Cs2SeI4 (space group I4/mmm), (001) plane strained biaxially by +1.5% by r²SCAN+D4 → cell volume per atom 52.2 Å^3/atom
Cd5SSe4 (space group R3m) by LDA → cell volume per atom 26.9 Å^3/atom
CdZn2S3 (space group P3m1), (11-20) plane strained biaxially by +2.4% by PBEsol → lowest ω_opt(Γ) (< 0 if imaginary) 51.37 cm^-1, average κL at 300 K 10.08 W/mK, phonon thermal conductivity perpendicular to the c-axis at 300 K 10.36 W/mK, lattice thermal conductivity κL along c at 300 K 9.513 W/mK, average lattice thermal conductivity of the isotopically pure crystal at 300 K 10.54 W/mK
tetragonal zircon BiVO4 (space group I41/amd), +1.5% uniaxial strain along [001] by r²SCAN → cell volume per atom 14.4 Å^3/atom [lab value: unstrained BiVO4 (I41/amd): volume = 14.63 Å³/atom (diffraction)]
MnCo2Ni2 (space group C2/m) by PBEsol → average DOS within approximately ±0.4 eV of the Fermi level 1.542 states/eV per atom, spin polarisation in the vicinity of the Fermi level -2.18 %, Hill-averaged shear modulus GH 101.0 GPa, E_VRH 241.9 GPa, frequency of the highest optical mode at Γ in the computed cell 280.6 cm^-1, largest local magnetic moment (spin contribution) 2.135 Bohr magnetons
Mg5AsP7 (space group Cm) by r²SCAN → lowest ω_opt(Γ) (< 0 if imaginary) 75.20 cm^-1
PtZn2 (space group P-3m1) by PBEsol+SOC → average DOS within approximately ±0.2 eV of the Fermi level 0.420 states/eV per atom
calcium pyrovanadate (Ca2V2O7) (space group P-1), [010] axis strained uniaxially by +1.5% by r²SCAN (remark: without LO-TO splitting) → highest optical phonon frequency at Γ 936 cm^-1
RuCo2Ni2 (space group R-3m) by MACE-MPA-0 (machine-learned potential) → elastic stiffness c44 101.4 GPa, ν (Hill average) 0.283, polycrystalline P-wave velocity 6.233 km s⁻¹, transverse sound velocity vt of the polycrystalline aggregate 3.429 km s⁻¹, Debye temperature ΘD from the average sound velocity 500.0 K
PbGe5C2 (space group Pmm2) by HISS+SOC → computed bandgap energy 0.00 eV
SrNi (space group P6_3/mmc), at the lattice parameters of BaNi by PBEsol (remark: doubtful; without LO-TO splitting) → highest optical phonon frequency at Γ 269 cm^-1
seleninyl fluoride (SeOF2) (space group Pca2_1), at 8 GPa by r²SCAN+D3(BJ) → lowest ω_opt(Γ) (< 0 if imaginary) 41.30 cm^-1
RuAl2 (space group Fddd), (100) plane strained biaxially by -0.5% by PBEsol → cell volume per atom 13.6 Å^3/atom
Ga2SnS (space group I-42d) by TM → ΔHf -0.20 eV per atom
Ti4RuPd (space group P4/mmm) by HISS → computed bandgap energy 0.00 eV
Sn8GeSi (space group I-4) by PBEsol → ΔHf 0.04 eV per atom
layered perovskite NaLaTiO4 by GW (G0W0 from r²SCAN) → computed bandgap energy 4.65 eV
ZnSnP2 (space group P-4m2), +1.6% biaxial strain in the (001) plane by PET-MAD-S 1.6 (machine-learned potential) → average κL at 300 K 39.80 W/mK, phonon thermal conductivity perpendicular to the c-axis at 300 K 42.19 W/mK, lattice thermal conductivity κL along c at 300 K 35.00 W/mK, average lattice thermal conductivity of the isotopically pure crystal at 300 K 47.15 W/mK [lab value: unstrained ZnSnP2 (I-42d): thermal conductivity = 4.2 W/(m K) (polycrystal, 300 K, flash thermal diffusivity)]
RbNa2Sc3Se6 (space group Cm) by PBEsol → bulk modulus B0 44 GPa
Bi2Se2Te (space group I4/mmm) by SevenNet-0 (machine-learned potential) (remark: doubtful: it relaxed to a cell whose proportions differ from the given one's by over 8%; without LO-TO splitting) → highest optical phonon frequency at Γ 172 cm^-1 [lab value: Bi2Se2Te (alloy, rhombohedral tetradymite, mixed Se/Te outer layers, R-3m): highest zone-centre phonon = 165 cm⁻¹ (Raman spectroscopy)]
roquesite (copper indium sulfide) by PBEsol0 → computed minimum direct band gap 1.780 eV [lab value: band gap = 1.5 eV (optical absorption and thermoreflectance)]
RhPtZnGa (space group Pmmm) by r²SCAN → average DOS within approximately ±0.2 eV of the Fermi level 0.232 states/eV per atom, isotropically averaged Drude plasma energy 5.018 eV, mean ρ0 × λ over crystal directions 16.78 10⁻¹⁶ Ω m²
Mg4SSe3 (space group Pm-3m), [001] axis strained uniaxially by -1.5% by r²SCAN → cell volume per atom 19.5 Å^3/atom
Mg2AgAlTe4 (space group I-42m) by PBEsol+D3(BJ) → cell volume per atom 30.4 Å^3/atom